Crystal & Space group & Case & experiment & Method & Remark & Result \\
\hline
Ca2RuO4 & Cmce & -1% biaxial strain in the (001) plane & Ca2RuO4 (Pbca): ordered moment 1.3 μB (for Ru, by neutron diffraction, on a powder) & DFT (PBEsol) & - & near-Fermi-level density of states (DOS, window half-width ≈ 0.4 eV) 0.419 states/eV per atom; spin polarization around the Fermi energy -12.94 %; largest local magnetic moment (spin contribution) 0.815 μB \\
WMoO4 & P2_1/c, No. 14 & on the lattice of WTiO4 & - & DFT (PBEsol) & - & near-Fermi-level density of states (DOS, window half-width ≈ 0.4 eV) 0.458 states/eV per atom \\
Nb3TiO8 & Cmmm & -4.5% uniaxial strain along [010] & - & DFT (PBE) & - & near-Fermi-level density of states (DOS, window half-width ≈ 0.4 eV) 0.625 states/eV per atom; E(ε) − E(0) 27.82 meV/atom; uniaxial stress (tension positive) -15.69 GPa \\
Mg2Mn3AlSe8 & R-3m, No. 166 & - & - & DFT (PBE) & - & near-Fermi-level density of states (DOS, window half-width ≈ 0.4 eV) 0.337 states/eV per atom; spin polarization around the Fermi energy 80.62 %; largest local magnetic moment (spin contribution) 3.793 μB \\
CuSn5O6 & Cm, No. 8 & - & - & DFT (PBE) & - & near-Fermi-level density of states (DOS, window half-width ≈ 0.4 eV) 0.247 states/eV per atom \\
Mn2CoNi & Pmmm, No. 47 & at 12 GPa & - & PW91 & - & near-Fermi-level density of states (DOS, window half-width ≈ 0.4 eV) 1.240 states/eV per atom; largest local magnetic moment (spin contribution) 2.103 μB \\
TaNb5P6 & Imm2, No. 44 & +2.4% biaxial strain in the (010) plane & - & optB88-vdW & - & near-Fermi-level density of states (DOS, window half-width ≈ 0.4 eV) 0.284 states/eV per atom \\
Pb3ZrNb2O9 & P4/mmm, No. 123 & +2% biaxial strain in the (001) plane & - & r2SCAN meta-GGA & - & near-Fermi-level density of states (DOS, window half-width ≈ 0.4 eV) 0.308 states/eV per atom; direction-averaged in-plane stress σ_ip (positive for tension) 6.824 GPa \\
Si3C & P3m1, No. 156 & - & - & WC & - & near-Fermi-level density of states (DOS, window half-width ≈ 0.4 eV) 0.188 states/eV per atom \\
WSnS2Te2 & Cm, No. 8 & - & - & PBE+D3(BJ) & - & near-Fermi-level density of states (DOS, window half-width ≈ 0.4 eV) 0.362 states/eV per atom \\
TaMo3S8 & Imm2, No. 44 & +0.5% uniaxial strain along [001] & - & GFN1-xTB (tight binding) & - & near-Fermi-level density of states (DOS, window half-width ≈ 0.4 eV) 0.296 states/eV per atom; E(ε) − E(0) 0.191 meV/atom; uniaxial stress (tension positive) 0.710 GPa \\
HfNbTi2O8 & Cm & -0.75% biaxial strain in the (001) plane & - & DFT (PBE) & doubtful & near-Fermi-level density of states (DOS, window half-width ≈ 0.4 eV) 0.353 states/eV per atom \\